First-principles data

* Cu2GeMgTe4 [I-42m], under biaxial strain of +4.5% in the (001) plane: hybrid DFT (HSE06) calculated lowest direct band-gap energy E_dir 0.752 eV, strain energy 19.17 meV atom⁻¹, mean biaxial stress (tension positive) 2.389 GPa
* pyrochlore Lu2O7Ti2, +0.5% strain applied along the [001] axis: DFT-PBEsol (remark: without LO-TO splitting) maximum zone-center phonon frequency (no LO-TO splitting) 785 cm^-1
* Ga4N5Y [I4/m]: DFT (r2SCAN) ρ_calc 6.850 g/cm³, mean distance to the closest neighbouring atom 2.029 angstrom, lattice parameter a 6.791 angstrom, c lattice constant 4.602 angstrom, average distance from the Y site to its 6 nearest neighbors 2.304 angstrom
* rock-salt YN [Fm-3m]: DFT-PBEsol volume 14.2 Å³/atom; vs experiment: volume 14.65 Å³/atom (diffraction)
* Ga2LuSrZn2 [P-3m1]: hybrid DFT (HSE06) (remark: doubtful: it includes the strain energy of another functional's geometry) heat of formation -0.50 eV/atom
* CaCu2Si2Sr [P4mm], lattice fixed to that of SrCaIr2Si2: DFT (r2SCAN) ρλ product along [001] 33.71 10⁻¹⁶ Ω m²
* LiNaMoSe4 [I-4]: DFT (r2SCAN) calculated band gap Eg 1.25 eV
* Ba2O3Sc [Immm]: r2SCAN+SOC volume 18.5 Å³/atom